Calculated properties

We ran DFT (PBEsol) on rutile tin dioxide and found that its volume per atom is 12 Å^3/atom. In experiments on SnO2 (P42/mnm), the volume is 11.92 Å³/atom (diffraction).

We ran r2SCAN+D3(BJ) on tetragonal Cs2Na2OI2 [I4/mmm, #139] and found that its CBM effective mass is 0.55 m_e.

When orthorhombic GaAl5P3Sb3 [Pmm2, #25] is calculated with PET-OMAD-S (machine-learned potential), the G_VRH is 32.14 GPa, the Young's modulus E in the Hill approximation is 82.52 GPa, the Poisson's ratio (Hill) is 0.284, the hardness (Vickers, empirical estimate) is 4.853 GPa, the polycrystalline longitudinal elastic wave velocity v_l is 5.306 km s⁻¹ and the transverse elastic wave velocity in the polycrystal is 2.915 km s⁻¹.

We ran HSE06 hybrid DFT on rhombohedral Pb2CdSn2S5 [R-3m, #166] (remark: doubtful: it includes the strain energy of another functional's geometry) and found that its formation enthalpy is -0.5 eV atom⁻¹.

When orthorhombic ZrTa3Ga2 [Fmm2, #42] is calculated with PET-OMat-S (machine-learned potential), the G_VRH is 85.35 GPa, the Young's modulus E in the Hill approximation is 216.6 GPa, the Poisson's ratio (Hill) is 0.269, the polycrystalline longitudinal elastic wave velocity v_l is 4.740 km s⁻¹, the transverse elastic wave velocity in the polycrystal is 2.666 km s⁻¹ and the Θ_D (elastic) is 338.1 K.

When monoclinic K2HgBr3Cl [Cm, #8] is calculated with DFT (PBEsol) (remark: without LO-TO splitting), the highest-frequency Γ mode without LO–TO splitting is 240 cm⁻¹.

We ran GFN1-xTB (tight binding) on trigonal SnSiGe2 [P3m1, #156] (+3% biaxial strain in the (0001) plane, other dimensions held) and found that its E_strained − E_unstrained is 18.91 meV/atom and its mean in-plane normal stress in the tension-positive convention is 3.632 GPa.

We ran GFN1-xTB (tight binding) on Cu3AgBr4 [P-43m] and found that its B_0 is 48 GPa.

When trigonal HgZn2Te3 [P3m1, #156] is calculated with PET-OMAD-S (machine-learned potential), the formation enthalpy is -0.3 eV atom⁻¹.

When cubic MgYAuGa [F-43m, #216] is calculated with PET-MAD-S 1.6 (machine-learned potential), the G_VRH is 15.51 GPa, the Young's modulus E in the Hill approximation is 43.33 GPa, the stiffness matrix element C11 is 92.99 GPa, the stiffness matrix element C12 is 58.52 GPa, the stiffness matrix element C44 is 14.46 GPa and the Poisson's ratio (Hill) is 0.397.

We ran DFT (PBEsol) on tetragonal ZrNiCuSi2 [I-4m2, #119] (-2.4% uniaxial strain along [100]) and found that its volume per atom is 14 Å^3/atom.

We ran HSE12s+SOC on monoclinic LaGaOSeS [P21/m, #11] and found that its CBM effective mass is 0.52 m_e.

When tetragonal CdZn3Se4 [P-4m2, #115] (-1.5% biaxial strain in the (110) plane) is calculated with DFT (PBEsol) (remark: without LO-TO splitting), the highest-frequency Γ mode without LO–TO splitting is 230 cm⁻¹.

We ran PET-MAD-S 1.6+D3(BJ) (machine-learned potential) on InAlGa2TeSe3 [Cm] (+1.6% biaxial strain in the (100) plane) and found that its minimum optical phonon frequency ω_min at the Γ point (imaginary modes negative) is 48.83 cm⁻¹.

When hexagonal TiV4AlC2 [P-6m2, #187] is calculated with TM, the electronic density of states near the Fermi level (within about 0.2 eV) is 0.901 states/eV per atom.

We ran HSE06 hybrid DFT on hexagonal BaPdTe [P-6m2, #187] (remark: doubtful) and found that its computed bandgap is 0.5 eV.

When CuGa3As2Se2 [P-4m2] (at 4.5 GPa) is calculated with DFT-LDA (remark: without LO-TO splitting), the highest-frequency Γ mode without LO–TO splitting is 298 cm⁻¹.

When cubic NbTi2 [Fd-3m, #227] is calculated with mBEEF, the magnetization M is 0.7 Bohr magnetons per atom.

We ran MACE-MPA-0 (machine-learned potential) on Sr2Li2SiGe [P4mm] and found that its formation enthalpy is -0.3 eV atom⁻¹.

We ran DFT-LDA on antifluorite dimagnesium carbide (+1.5% biaxial strain in the (110) plane) and found that its volume per atom is 13 Å^3/atom.

When tetragonal Rb2TiBr6 (rubidium hexabromotitanate(IV)) [I4/m, #87] (on the lattice of Rb2ZrBr6) is calculated with DFT (PBEsol), the computed bandgap is 1.4 eV.

When Cu3N [Pm-3m] (+0.8% biaxial strain in the (110) plane) is calculated with MS-B86bl, the E_strained − E_unstrained is 0.530 meV/atom and the mean in-plane normal stress in the tension-positive convention is 1.273 GPa.

When orthorhombic NbWAu8 [Cmmm, #65] is calculated with PET-MAD-S 1.6 (machine-learned potential), the B_0 is 132 GPa.

When hexagonal HfZrSnN [P-6m2, #187] is calculated with DFT (PBEsol) (remark: without LO-TO splitting), the highest-frequency Γ mode without LO–TO splitting is 533 cm⁻¹.

We ran DFT-LDA on monoclinic Al2SSe2 [C2/m, #12] and found that its volume per atom is 20 Å^3/atom.

We ran MACE-MPA-0 (machine-learned potential) on monoclinic CdInGaSe2Te2 [C2, #5] (at 4 GPa) and found that its volume per atom is 29 Å^3/atom.

We ran DFT (PBEsol) on Mg2HgZnTeS3 [Cm] and found that its directional harmonic mean hole mass ⟨1/m_h*⟩⁻¹ is 0.377 m_e, its G_VRH is 18.44 GPa, its Young's modulus E in the Hill approximation is 49.77 GPa, its maximum zone-centre vibrational frequency of the computational cell is 338.9 cm⁻¹, its mixing energy relative to Mg2HgZnS4 and Mg2HgZnTe4 in the I-42m structure is 24.71 meV/atom and its Poisson's ratio (Hill) is 0.350.

We ran MACE-MPA-0 (machine-learned potential) on hexagonal Ti2VB6 [P6/mmm, #191] and found that its volume per atom is 8 Å^3/atom.

We ran PET-MAD-S 1.6 (machine-learned potential) on trigonal InGa3P3Sb [P3m1, #156] and found that its stiffness matrix element C44 is 31.40 GPa, its Poisson's ratio (Hill) is 0.264, its hardness (Vickers, empirical estimate) is 5.584 GPa, its polycrystalline longitudinal elastic wave velocity v_l is 4.937 km s⁻¹, its transverse elastic wave velocity in the polycrystal is 2.798 km s⁻¹ and its Θ_D (elastic) is 322.6 K.

When monoclinic Cu2ZnSiS2Te2 [C2, #5] is calculated with DFT (PBEsol) (remark: doubtful), the mean electronic dielectric constant ε_∞ is 10.56 and the long-wavelength refractive index n_∞ averaged over polarisation directions is 3.250.

We ran WC on Mg2NF [I41/amd] (-2% biaxial strain in the (110) plane) and found that its computed minimum direct band gap is 2.398 eV.

When tetragonal In4Bi2SbSe [I-42m, #121] is calculated with r2SCAN meta-GGA, the electronic density of states near the Fermi level (within about 0.4 eV) is 0.271 states/eV per atom, the maximum zone-centre vibrational frequency of the computational cell is 153.3 cm⁻¹ and the mixing energy relative to In4Sb3Se and In4Bi3Se in the I-42m structure is 6.452 meV/atom.